Computed values

At the vdW-DF-cx level, tetragonal InPt2Ta2 (I4/mmm, tetragonal) (remark: doubtful: it includes the strain energy of another functional's geometry) shows a formation energy per atom of -0.43 eV atom⁻¹. According to evGW0@r2SCAN, cubic Ba2GeO6Zr (Fm-3m, cubic) (same cell size and shape as Ba2ZrSnO6) has a calculated Eg of 5.13 eV. At the HSE06 level, rhombohedral Al4BiGaP4 (R3m, rhombohedral) shows an average DOS within approximately ±0.2 eV of the Fermi level of 0.054 states/eV per atom. At the HSE06 level, tetragonal CdIn2N4Si (I-42m, tetragonal) (under an applied pressure of 5 GPa) shows a calculated Eg of 1.69 eV. According to r2SCAN, tetragonal Ag2NiY3 (P4/mmm, tetragonal) has an average DOS within approximately ±0.2 eV of the Fermi level of 0.694 states/eV per atom, a Hill shear modulus of 29.25 GPa, an E_Hill of 77.89 GPa, a C11 of 117.1 GPa, a C12 of 53.30 GPa and a C13 of 59.06 GPa. According to PET-MAD-S 1.6 (machine-learned potential), orthorhombic AsRhTe (Pca2_1, orthorhombic) (remark: without LO-TO splitting) has a highest Γ-point phonon frequency of 255 cm⁻¹. Measurements on unstrained NiSe2 (Pa-3) find a volume of 17.67 Å³/atom (diffraction). At the vdW-DF-cx level, NiSe2 (P-3m1) (+2.4% biaxial strain in the (0001) plane) shows a volume per atom of 18.6 A^3/atom. At the r2SCAN+rVV10 level, trigonal HfMoS3Te (P3m1, trigonal) (same cell size and shape as TiMoS3Te) (remark: without LO-TO splitting) shows a highest Γ-point phonon frequency of 406 cm⁻¹.